Simulation summary

## GaBPSb [P3m1, trigonal], +1.6% equibiaxial strain in (10-10)
DFT-LDA results
lowest optical phonon at the zone centre (negative if imaginary): 77.61 cm⁻¹

## Mn2GaB2 [Cmmm, orthorhombic]
SevenNet-l3i5 (machine-learned potential) results
volume: 9.3 Å³ per atom

## PbV2P4O14 [P-1, triclinic]
PBEsol+U results
volume: 12.2 Å³ per atom
experiment: volume = 12.33 Å³/atom (diffraction)

## B1 InN
MACE-MPA-0 (machine-learned potential) results
bulk modulus: 171 GPa
experiment: bulk modulus = 163 GPa (rock-salt, high-pressure phase, zero-pressure value, energy-dispersive XRD)